crystal & space group & case & functional & remark & result & experimental value \\
\hline
Fe$_{2}$PdNi & Pmm2 & - & DFT (PBEsol) & - & DOS near E$_{F}$ (about ±0.2 eV) 0.900 states/eV per atom; average Fermi velocity 3.015 10⁵ m/s; near-E$_{F}$ spin polarization -66.29 %; maximum spin magnetic moment on a single atom 2.758 Bohr magnetons & - \\
GeBi$_{2}$Te$_{4}$ & - & sheet & MS2 & doubtful & IP 4.8 eV & - \\
Zr2InB & P63/mmc & on the lattice of Zr2InC & TPSS & - & theoretical bandgap 0.0 eV & - \\
Li$_{2}$ZnOSe & P4/mmm & - & MACE-MPA-0 (machine-learned potential) & - & B$_{0}$ 70 GPa & - \\
In$_{6}$TeSe$_{2}$S$_{3}$ & Cm & -3.6% uniaxial strain along [100], other dimensions held & PBE+D3(BJ) & - & m$_{e}$* 0.11 m0 & - \\
Mo2SeTe3 & P21/m & - & DFT-LDA & doubtful: it includes the strain energy of another functional's geometry & formation energy per atom -0.4 eV per atom & - \\
Hg3Bi2S2Cl8 & C2/m & -3% biaxial strain in the (001) plane & PBE0@PBE & - & theoretical minimum direct band gap 5.028 eV & unstrained Hg3Bi2S2Cl8 (C2/m): band gap = 3.26 eV (optical measurement) \\
germanium selenide & - & sheet, +1.6% uniaxial strain in its plane, at right angles to a shortest lattice vector & DFT (PBEsol) & doubtful & harmonic average of the effective mass of holes over crystal directions 1.678 m0 & - \\
cuprite-type silver(I) oxide & - & - & MACE-MPA-0+D3(BJ) (machine-learned potential) & without LO-TO splitting & highest phonon wavenumber at q = 0 (without LO–TO splitting) 518 cm^-1 & highest zone-centre phonon = 540 cm⁻¹ (powder, 300 K, far-infrared absorption) \\
Zr$_{2}$HfO$_{6}$ & P$\bar{3}$m1 & - & r2SCAN meta-GGA & - & volume per atom 11 Å3/atom & - \\
2H-barium manganite & P6$_{3}$/mmc & at 4.5 GPa & DFT (PBE) & not the ground state & net spin moment 0.6 Bohr magnetons per atom & - \\
Nb4C3Si & P63/mmc & -3% uniaxial strain along [0001] & r2SCAN meta-GGA & - & volume per atom 12 Å3/atom & - \\
Ge3As4 & P31c & - & SevenNet-l3i5 (machine-learned potential) & - & elastic constant C$_{44}$ 9.08 GPa & - \\
ordered NaBr$_{0.75}$Cl$_{0.25}$ & Pm$\bar{3}$m & at 1 GPa & DFT (PBEsol) & - & wavenumber of the lowest-lying optical phonon at the Brillouin zone centre (negative if imaginary) 53.07 cm^-1; direction-averaged optical dielectric constant 2.885; polarization-averaged long-wavelength refractive index 1.699; linear birefringence (e-ray index minus o-ray index) 0.000 & - \\
silicon carbide & Cm & -0.8% uniaxial strain along [010] & MACE-MPA-0 (machine-learned potential) & - & volume per atom 11 Å3/atom & unstrained SiC (R3m): volume = 10.33 Å³/atom (diffraction) \\
L21 Co$_{2}$MnSi & - & - & WC & - & DOS near E$_{F}$ (about ±0.2 eV) 0.302 states/eV per atom; average Fermi velocity 5.137 10⁵ m/s; near-E$_{F}$ spin polarization 98.46 %; maximum spin magnetic moment on a single atom 2.841 Bohr magnetons & ordered moment = 3.6 μB (L21, for Mn) \\
ordered W$_{0.75}$Mo$_{0.25}$Ge$_{0.25}$Si$_{1.75}$ & Pmm2 & - & DFT (PBEsol) & - & DOS near E$_{F}$ (about ±0.4 eV) 0.141 states/eV per atom & - \\
Cu2O & Pn-3m & - & DFT (PBEsol) & - & theoretical bandgap 0.6 eV & band gap = 2.2 eV (direct) \\
hexagonal La2O3 & P-3m1 & - & HSEsol & - & theoretical minimum direct band gap 5.409 eV & La2O3 (C-form, Ia-3): optical gap = 5.6 eV (film, onset of strong absorption, UV absorption edge) \\
NbMo$_{3}$C$_{2}$N$_{2}$ & P3m1 & - & PET-MAD-S 1.6 (machine-learned potential) & - & formation energy per atom -0.4 eV per atom & - \\
AlInO$_{3}$ & R$\bar{3}$c & on the lattice of ScInO3 & DFT (PBEsol) & - & harmonic average of the effective mass of holes over crystal directions 0.484 m0 & - \\
SnSSe & P$\bar{3}$m1 & -0.8% biaxial strain in the (0001) plane & vdW-DF-cx & - & theoretical minimum direct band gap 1.038 eV & - \\
MgZr$_{3}$ & Pm$\bar{3}$m & - & DFT (PBEsol) & - & elastic constant C$_{44}$ 55.70 GPa; Poisson's ratio from the Hill-averaged bulk and shear moduli 0.281; longitudinal sound speed in the polycrystalline material 5.009 km/s; shear sound speed (polycrystalline) 2.767 km/s; Debye temperature from elastic constants 329.6 K & - \\
CaSn$_{3}$Se$_{2}$S$_{2}$ & P4/mmm & +2% biaxial strain in the (001) plane & r2SCAN meta-GGA & - & volume per atom 27 Å3/atom & - \\
SbScSeTe$_{2}$ & - & sheet & DFT (PBEsol) & - & cell parameter a 4.059 Å; mean nearest-neighbor separation 2.866 Å; out-of-plane distance between the outermost atoms 6.829 Å & - \\
ordered Sr$_{0.5}$Ca$_{0.5}$Zr$_{0.5}$Ti$_{0.5}$O$_{3}$ & P4/n & -1.2% uniaxial strain along [110] & DFT (PBE) & - & volume per atom 13 Å3/atom & - \\
Al$_{2}$GaP$_{2}$As & Cm & - & DFT (PBE) & - & theoretical minimum direct band gap 1.305 eV & - \\
zinc-blende InP & F-43m & +1% biaxial strain in the (001) plane & PET-OMat-S+D3(BJ) (machine-learned potential) & - & strain energy 1.223 meV atom⁻¹; mean biaxial stress (tension positive) 0.774 GPa & - \\
SbNi3 & Pmmn & - & MACE-MPA-0 (machine-learned potential) & - & volume per atom 13 Å3/atom & volume = 13.02 Å³/atom (diffraction) \\
NbSnS$_{4}$ & P$\bar{3}$m1 & - & PBE+D3(BJ) & - & volume per atom 20 Å3/atom & - \\
tetragonal BaCu$_{2}$S$_{2}$ & - & +2% uniaxial strain along [100], other dimensions held & RPBE & - & theoretical bandgap 0.7 eV & unstrained BaCu2S2 (α, Pnma): band gap = 2.3 eV \\
NaAsSe$_{2}$ & R$\bar{3}$m & - & DFT (PBE) & doubtful & harmonic average of the effective mass of holes over crystal directions 0.909 m0 & - \\